DFT results

formula	space group	system	method	remark	result	experiment
HfSnSe2Te2	Pm	neutral Sn-on-Te antisite (next to 2 Hf and 1 Sn), 24-atom cell	r2SCAN+D3(BJ)	doubtful: the average over energy may be far from the value at the Fermi level itself, and can even change the other way	density of states within about 0.4 eV of the Fermi level 0.187 states/eV per atom	-
CoNiSi4	R-3m	-	PBEsol	-	density of states within about 0.4 eV of the Fermi level 0.189 states/eV per atom	-
TaS2 (tantalum disulfide)	-	S_Ta^0 defect in a sheet, 36-site supercell	r²SCAN	-	density of states within about 0.4 eV of the Fermi level 0.400 states/eV per atom	-
PbCdTe2	R-3m	(10-10) surface, 6.5 Å film	r²SCAN	-	ionization energy 4.93 eV	-
rhombohedral RbSbF6 (rubidium hexafluoroantimonate)	R-3	(11-20) surface plane, film thickness 7.7 Å	r2SCAN+D3(BJ)-ATM	-	computed smallest direct gap 6.426 eV	-
monoclinic Ge2SSe	P2_1/m	freestanding sheet, number of layers: 4	GLLB-SC	-	computed band gap 1.87 eV	bulk Ge2SSe (alloy, Pnma): band gap 1.38 eV (polarised absorption and photoreflectance)
orthorhombic NiSi (nickel monosilicide)	Pmmn	-	vdW-DF2	doubtful: it relaxed to a cell whose proportions differ from the given one's by over 8%	volume 12.7 Å³ per atom	NiSi (Pnma): volume 12.10 Å³/atom (diffraction)
monoclinic NbO2 (niobium dioxide)	C2/m	(100) surface plane, film thickness 12.2 Å	r²SCAN	-	surface energy 1.52 J/m²	-
rhombohedral OsAgS3	R3c	Ir_Os defect, sublattice concentration 1/6	PBE	-	substitution energy -0.41 eV	-
GaAs (gallium arsenide)	-	-	LDA	-	volume 22.3 Å³ per atom	volume 22.59 Å³/atom (diffraction)
monoclinic Pb2O3 (lead sesquioxide)	P2_1/c	(010) surface plane, film thickness 8.6 Å	PBE	-	ionization energy 5.30 eV	-
rhombohedral Pb2SSe(11-20) surface	R-3m	film thickness 4.3 Å	PBE	-	surface energy 0.19 J/m²	-